Calculated properties

We ran r²SCAN on ZrHf2N2 (No. 160) (under 10 GPa pressure) and found that its density of states within about 0.2 eV of the Fermi energy is 0.305 states/eV per atom.
We ran HSE06 on CdPd6 (No. 148) and found that its cell volume per atom is 15.6 Å3/atom.
When ordered PbMgSe0.5Te1.5 (No. 115) is calculated with HSE06, the calculated E_g^dir is 1.601 eV and the hole effective mass (harmonic mean over directions) is 0.638 mₑ.
We ran vdW-DF3-opt2 on BiCuTe3 (No. 36) (remark: doubtful: the gap is so narrow that the bands may be inverted) and found that its m_e* is 0.30 mₑ.
We ran SevenNet-l3i5 (machine-learned potential) on SnSrN2O8 (No. 12) and found that its bulk modulus B_0 is 75 GPa.
We ran Stillinger-Weber (force field) on ordered Cd0.875Hg0.125S0.875Se0.125 (No. 160) (uniaxially strained by -1% along [0001]) and found that its cell volume per atom is 25.1 Å3/atom.
We ran PBEsol on CaRhAs (P213) (at 6 GPa) and found that its cell volume per atom is 19.9 Å3/atom.
We ran r²SCAN+D3(BJ) on S (Pnnm) (at 6 GPa) and found that its m_e* is 0.44 mₑ.
We ran PBEsol on hcp cobalt (No. 194) (collinear uudd ordering) and found that its net magnetic moment μ is 0.00 μB per atom. Experimentally, Co (P63/mmc) has a saturation moment per atom of 1.7 μB (0 K).
We ran r²SCAN on CrMn2Co (Fm-3m) (remark: doubtful) and found that its cell volume per atom is 13.2 Å3/atom.
When ordered Ba0.5Ca0.5Mg2As2 (No. 67) is calculated with r²SCAN+D3(BJ), the m_e* is 0.28 mₑ.
When molybdenum ditelluride (MoTe2) (No. 12) is calculated with LDA, the cell volume per atom is 25.1 Å3/atom. As measured, MoTe2 (P63/mmc) has a volume of 24.96 Å³/atom (diffraction).
We ran OFR2 on BiIn4 (No. 164) (sheared by +3.6% between the [0001] and [11-20] axes) and found that its density of states within about 0.2 eV of the Fermi energy is 0.423 states/eV per atom, its energy difference ΔE with respect to the unstrained lattice is 1.241 meV per atom and its shear stress σ_s is 0.376 GPa.
When Sn3Zn3TaZr2Mg3 (No. 2) (P-1 site ordering, fraction of unlike pairs = 44%) is calculated with GAM, the density of states within about 0.4 eV of the Fermi energy is 0.450 states/eV per atom.
We ran PBEsol on MnGaLi2Se4 (No. 10) (AFM stacking of FM (010) layers) and found that its density of states within about 0.4 eV of the Fermi energy is 0.367 states/eV per atom, its max. atomic spin moment m_s is 3.256 μ_B and its total energy relative to the ferromagnetically initialized calculation is 104.1 meV per Mn atom.
When CuAgTa (No. 129) (ε = -1.5% along [100], all other strain components zero) is calculated with r²SCAN, the ⟨d_NN⟩ is 2.729 angstrom, the minimum distance from Ta to its nearest neighbors is 2.743 angstrom and the distance from Ta to its farthest first-shell neighbor is 3.010 angstrom.